r2SCAN meta-GGA gives cubic lead dichloride (Fm-3m, #225) a shear modulus (Hill average) of 12.77 GPa, a Young's modulus (Hill average) of 34.84 GPa, an elastic constant C11 of 75.40 GPa, an elastic constant C12 of 26.27 GPa and an elastic constant C44 of 7.98 GPa. Experiment gives PbCl2 (orthorhombic, Pnma) a shear modulus of 10.24 GPa (single crystal, 298 K, isotropic Hill average from single-crystal elastic constants, Brillouin scattering).
DFT (PBEsol) predicts that CrB-type CuZr (ε_[001] = +2%, uniaxial) has a longest distance from Zr to its first shell of neighbours of 3.320 Å and a mean transverse strain of -0.650 %.
MS2 gives hexagonal Co1 Rh1 (P-6m2, #187) (+2% equibiaxial strain in (0001), other strain components zero) a density of states within about 0.2 eV of the Fermi level of 0.945 states/eV per atom, a mean Fermi velocity of 3.832 10⁵ m/s, a spin polarisation near the Fermi level of -45.08 % and a largest spin moment on one atom of 2.137 μB.
SevenNet-0 (machine-learned potential) predicts that tetragonal Hf1 N3 Zr2 (I4/mmm, #139) has a lowest optical phonon at the zone centre (negative if imaginary) of 95.50 cm⁻¹.
HSE06@PBE predicts that monoclinic ordered Ga0.75Al0.25N (Cm, #8) has a calculated band gap of 3.49 eV. When Ga0.75Al0.25N (alloy, P63mc) is measured, the band gap is 3.95 eV (film, 106 nm, 300 K, spectroscopic ellipsometry).
DFT-LDA gives trigonal Mo1 S3 Se1 W1 (P3m1, #156) a calculated band gap of 0.67 eV.
DFT (PBEsol) gives SiC7 (P-43m) (+0.8% biaxial strain in the (001) plane) a volume of 6.9 Å³ per atom.
PET-OMAD-S+D3(BJ) (machine-learned potential) gives monoclinic Ag1 Cl6 Li5 (C2/m, #12) (+2% isotropic strain within the (010) plane) a volume of 16.6 Å³ per atom.
DFT (PBEsol) predicts that tetragonal Ag1 Au1 In8 Pd2 (P422, #89) has a formation energy of -0.27 eV per atom.
MS2 predicts that rock-salt lead(II) selenide (Fm-3m, #225) has a calculated smallest direct gap of 0.368 eV. Experimentally, PbSe (Fm-3m) has a smallest direct gap of 0.29 eV (rocksalt, 300 K).
PET-OMat-S (machine-learned potential) gives orthorhombic Co7 Ru1 (Cmm2, #35) a lowest optical phonon at the zone centre (negative if imaginary) of 128.7 cm⁻¹.
DFT (PBE) predicts that orthorhombic ordered InP0.25As0.75 (Amm2, #38) has a volume of 28.6 Å³ per atom.